Calculated properties

vdW-DF3-opt2 predicts that TiFe2O4 (Imma, #74) (remark: in the model cell's axes, which needn't be the real crystal's) has an elastic stiffness c11 of 214 GPa, an elastic stiffness c12 of 126 GPa, an elastic stiffness c13 of 140 GPa, an elastic stiffness c33 of 224 GPa, an elastic stiffness c44 of 45.3 GPa and an elastic stiffness c66 of 28.9 GPa.
LAK gives β′-AgMg an isotropic shear modulus of 27.2 GPa, a polycrystalline Young's modulus E of 70.5 GPa, an orientation-averaged Poisson's ratio of 0.296, an elastic stiffness c11 of 74.1 GPa, an elastic stiffness c12 of 49.4 GPa and an elastic stiffness c13 of 49.4 GPa. Experiment gives it a C11 of 85.35 GPa (beta', single crystal, 200 K) and a C12 of 56.35 GPa (single crystal, 300 K, ultrasonic pulse-echo).
PBE+D3 predicts that AlNdGe (I41md, #109) has a formation energy from the elements of -0.71 eV atom⁻¹.
r²SCAN+D4 gives Al20Ti2La (Fd-3m, #227) a volume of 16.9 Å³/atom. When Al20Ti2La (Fd-3m) is measured, the volume is 17.52 Å³/atom (298 K, diffraction).